Simulation summary

We ran PBE0@PBE on β-cristobalite SiO2 (I-42d) (-1% uniaxial strain along [001]) and found that its computed lowest direct bandgap is 8.417 eV. As measured, unstrained SiO2 (P42/mnm) has an optical gap of 8.75 eV (single crystal, 290 K, optical absorption threshold).